alpha-SrSiO3 in C2/c, Ga substituting for Si (site 2 of 2), 1 in 6 by r²SCAN → cell length a 12.43 Å, lattice parameter b 7.227 Å, unit-cell edge length c 10.91 Å, mean distance between the dopant and its 4 nearest neighbours 1.830 Å, relative change in mean atomic volume 1.902 %
demicheleite-(Cl) (bismuth sulfochloride) in Pnma, orthorhombic by r²SCAN+D3(BJ) → cell length a 7.808 Å, lattice parameter b 3.989 Å, unit-cell edge length c 9.920 Å; vs expt.: a = 7.7, b = 4, c = 9.87 Å (diffraction, on the paper's own axes)
clinopyroxene magnesium metagermanate, Au incorporated on the Mg sublattice (AuMg) (site 1 of 2), 1 in 8 by r²SCAN → cell length a 9.693 Å, lattice parameter b 9.149 Å, unit-cell edge length c 5.171 Å, mean distance between the dopant and its 6 nearest neighbours 2.286 Å, relative change in mean atomic volume 3.403 %
NbSn3S7Se in P3m1, trigonal, Bi incorporated on the Sn sublattice (BiSn) (site 3 of 3), 1 in 9 by r²SCAN+D3(BJ) → cell length a 3.627 Å, unit-cell edge length c 23.97 Å, mean distance between the dopant and its 6 nearest neighbours 2.700 Å, relative change in mean atomic volume 0.893 %
ZrCoSi3 in Cmmm, orthorhombic by r²SCAN → cell length a 3.835 Å, lattice parameter b 20.44 Å, unit-cell edge length c 3.788 Å
AgSe3I in Pmna, Br substituting for Se (3-fold site), 1 in 24 by HSE06 → cell length a 14.97 Å, lattice parameter b 5.193 Å, unit-cell edge length c 8.312 Å, mean distance between the dopant and its 3 nearest neighbours 2.892 Å, relative change in mean atomic volume 2.622 %
Mg2Rh, slab model of the (110) surface, about 11 Å thick by PBEsol → cell length a 4.472 Å, lattice parameter b 10.07 Å, average nearest-neighbor distance 2.632 Å, height difference Δz between the highest and lowest atoms 9.049 Å
Ga4As3Sb in P1, triclinic, Sn incorporated on the Ga sublattice (SnGa) (site 8 of 8), 1 in 16 by r²SCAN → cell length a 4.115 Å, lattice parameter b 7.150 Å, unit-cell edge length c 14.08 Å, mean distance between the dopant and its 4 nearest neighbours 2.672 Å, relative change in mean atomic volume 2.292 %